| Compound | Symmetry | Case | measured | Functional | Remark | Result |
|---|---|---|---|---|---|---|
| ReSSe | - | two-dimensional structure | - | r²SCAN | doubtful | E_vac − EF 4.13 eV |
| ordered Ga0.5In0.5As | No. 123 | - | - | GGA-PBEsol | - | density 6.685 g/cm^3; mean nearest-neighbour distance 2.783 angstrom; cell length a 3.569 angstrom; unit cell dimension c 6.520 angstrom; mean distance between the gallium site and the 14 closest atoms 3.101 angstrom |
| CuMn5Se6 | No. 148 | - | - | RPBE | not the ground state | calculated E_gap 0.00 eV |
| Pt3CoGe2Si2 | No. 99 | - | - | PET-OMat-S (machine-learned potential) | - | formation energy per atom -0.38 eV atom⁻¹ |
| ordered Cs0.5K0.5Cr2As2 | No. 12 | at 3 GPa | - | GGA-PBE | - | electronic density of states near the Fermi level (within about 0.2 eV) 0.318 states/eV per atom |
| ordered Sc0.75In0.25N | No. 65 | - | - | GGA-PBE | - | V/N 11.9 Å³/atom |
| WSSe | No. 187 | -3% biaxial strain in the (0001) plane, other dimensions held | - | PBE+D3(BJ) | doubtful | mh* (harmonic average over directions) 0.635 mₑ |
| ordered In0.5Al0.5N | No. 156 | +0.5% biaxial strain in the (0001) plane | - | GGA-PBEsol | - | V/N 13.0 Å³/atom |
| ordered Mg0.75Zn0.25O | No. 123 | - | - | PBE0+D3(BJ)-ATM | - | calculated E_gap 5.24 eV |
| Re2TaTi | No. 47 | +1% biaxial strain in the (010) plane | - | GGA-PBE | - | electronic density of states near the Fermi level (within about 0.2 eV) 0.501 states/eV per atom |
| NiAgCu2In2 | P-6m2 | - | - | rSCAN | - | calculated E_gap 0.00 eV |
| SnAuCdLi | No. 216 | - | - | GGA-PBEsol | without LO-TO splitting | highest phonon wavenumber at q = 0 (without LO–TO splitting) 255 1/cm |
| NbSe2Br2 | No. 12 | +1.2% biaxial strain in the (001) plane | - | HSE06@PBE | - | calculated E_gap 1.21 eV |
| Al3PAsSb | No. 8 | - | - | GGA-PBE | doubtful: it includes the strain energy of another functional's geometry | formation energy per atom -0.40 eV atom⁻¹ |
| MnTiCl6 | - | sheet | - | GGA-PBEsol | - | magnetic moment per atom 0.62 μB/atom |
| rhombohedral perovskite NbKO3 | - | +1.6% biaxial strain in the (0001) plane | - | HSE06@PBE | - | calculated E_gap 4.39 eV |
| Ti2SiSn | Pmmm | - | - | r²SCAN | - | electronic density of states near the Fermi level (within about 0.2 eV) 0.588 states/eV per atom |
| cubic TiBaO3 | - | +1.5% biaxial strain in the (001) plane | - | optB86b-vdW | doubtful | mh* (harmonic average over directions) 1.143 mₑ |
| PbCd6S7 | R3m | - | - | GGA-PBE | - | V/N 27.3 Å³/atom |
| 8H-SiC | - | -1% biaxial strain in the (0001) plane | unstrained SiC (8-layer polytype, P63mc): volume = 10.34 Å³/atom (diffraction) | GGA-PBEsol | - | V/N 10.2 Å³/atom |
| VSSe | - | two-dimensional structure, on the lattice of MoSSe | - | GGA-PBEsol | - | electronic density of states near the Fermi level (within about 0.2 eV) 0.472 states/eV per atom; spin polarization near the Fermi level -2.01 %; largest on-site spin moment 0.773 Bohr magnetons |
| Co2LaB2 | No. 139 | - | band gap = 0 eV (metallic, no gap) | r²SCAN | - | calculated E_gap 0.00 eV |
| ordered Cd3Si0.5Ge0.5O | No. 44 | - | - | LDA | doubtful: it includes the strain energy of another functional's geometry | formation energy per atom -0.14 eV atom⁻¹ |
| tetragonal ZrO2 | - | +3% shear strain between [001] and [100] | - | PET-OMat-S (machine-learned potential) | - | softest optical mode frequency at q = 0 (negative if unstable) 92.66 1/cm |
| ordered W0.75Mo0.25SSe | No. 8 | -1.6% biaxial strain in the (100) plane | - | PBE+D3(BJ) | - | V/N 18.2 Å³/atom |
| ordered CuMnAs0.5Sb0.5 | No. 99 | - | - | GGA-PBEsol | - | cell length a 3.717 angstrom; unit cell dimension c 6.490 angstrom; density 8.030 g/cm^3; mean nearest-neighbour distance 2.482 angstrom |
| CuYTe2 | No. 156 | +2.4% biaxial strain in the (10-10) plane, other dimensions held | - | GGA-PBEsol | - | E_strained − E_unstrained 12.01 meV per atom; average in-plane stress (σxx + σyy)/2 (tensile > 0) 2.862 GPa |
| inverse spinel SnCo2O4 | No. 74 | - | SnCo2O4 (alloy, Fd-3m): ordered moment = 1.97 μB (for Co, 1.6 K, neutron powder diffraction) | HSE03 | not the ground state | largest on-site spin moment 2.633 Bohr magnetons |
| YGa4InN6 | No. 156 | - | - | GGA-PBEsol | - | density 6.012 g/cm^3; mean nearest-neighbour distance 1.982 angstrom; cell length a 3.325 angstrom; unit cell dimension c 16.34 angstrom; mean distance between the yttrium site and the 4 closest atoms 2.173 angstrom |
| ordered Mg0.5Cd0.5Te | No. 160 | - | - | PBE+D3(BJ) | - | calculated E_gap 1.23 eV |
| NbWTe4 | P-6m2 | - | - | SevenNet-l3i5 (machine-learned potential) | doubtful: it includes the strain energy of another functional's geometry | formation energy per atom -0.26 eV atom⁻¹ |
| 2H-Si0.5Ge0.5 | - | - | - | PET-OMat-S (machine-learned potential) | - | total energy with respect to the Cm structure 13.46 meV per atom |